Formula	Space group	System	Functional	Remark	Highest zone-center phonon frequency [cm-1]	measured
cubic MgZrIrIn	No. 216	-	PET-MAD-S 1.6 (machine-learned potential)	without LO-TO splitting	283	-
Cu7Co	Fm-3m	on the lattice of Rh7Co	r2SCAN	without LO-TO splitting	179	-
hexagonal CaCdOS	No. 186	with the lattice vectors of CaCdOSe	r2SCAN+D4	without LO-TO splitting	523	-
triclinic Ba2LaRuO6	No. 2	at 4 GPa	PET-OMat-S (machine-learned potential)	not the ground state; without LO-TO splitting	734	-
monoclinic In2BAlSb4	No. 6	-	r2SCAN	without LO-TO splitting	472	-
cubic RuAu3	No. 221	-	PET-OMat-S (machine-learned potential)	without LO-TO splitting	154	-
NaAgBr6	R-3	-	PET-MAD-S 1.6 (machine-learned potential)	without LO-TO splitting	216	-
orthorhombic Ca3SeC3	No. 65	ε = +1.5% along [010], all other strain components zero	r2SCAN	without LO-TO splitting	1656	-
cubic Na2ZrBr6	No. 225	-	PET-OMat-S (machine-learned potential)	without LO-TO splitting	221	-
rhombohedral GeBiTe3	No. 148	-	r2SCAN+D3(BJ)	without LO-TO splitting	289	-
orthorhombic AgAuCuSbTe4	No. 16	-	PET-MAD-S 1.6 (machine-learned potential)	without LO-TO splitting	158	-
orthorhombic LaTaO4	-	ε = +2% along [010], all other strain components zero	PBEsol	without LO-TO splitting	817	unstrained LaTaO4 (P21/c): highest zone-centre phonon 832 cm⁻¹ (polycrystal, 97.5% dense, infrared reflectivity fit)
NbAl2C2	R-3m	-	PBEsol	without LO-TO splitting	617	-
rhombohedral In5N3P2	No. 166	-	PET-OMat-S (machine-learned potential)	without LO-TO splitting	424	-
tetragonal SrMgAgSn2	No. 119	+1.5% axial strain in the [001] direction	r2SCAN	without LO-TO splitting	232	-
orthorhombic Ca8N2P2TeSe	No. 38	-	MACE-MPA-0 (machine-learned potential)	without LO-TO splitting	455	-
hexagonal Al5C3N	No. 186	-0.5% axial strain in the [11-20] direction	PBEsol	without LO-TO splitting	864	unstrained Al5C3N (P63mc): highest zone-centre phonon 855 cm⁻¹ (powder, Raman backscattering)
monoclinic Rb2NaInI4	No. 10	-	PET-OMAD-S+D3(BJ) (machine-learned potential)	without LO-TO splitting	126	-
rhombohedral MgSc2SiO6	No. 148	-	MACE-MPA-0 (machine-learned potential)	without LO-TO splitting	707	-
orthorhombic La3In2	No. 71	biaxial ε∥ = -3.6%, (010) plane	PBEsol	without LO-TO splitting	161	-
monoclinic Ga2Al2AsSb3	No. 8	-	PET-OMat-S (machine-learned potential)	without LO-TO splitting	320	-
orthorhombic Co3Al2Ge2	No. 71	with the lattice vectors of Co3Ga2Ge2	PET-OMat-S (machine-learned potential)	without LO-TO splitting	355	-
monoclinic RuO4	No. 15	-	HSE06+D3	without LO-TO splitting	1036	-
YFe2Ga2C	P4/mmm	-	HSE06	without LO-TO splitting	555	-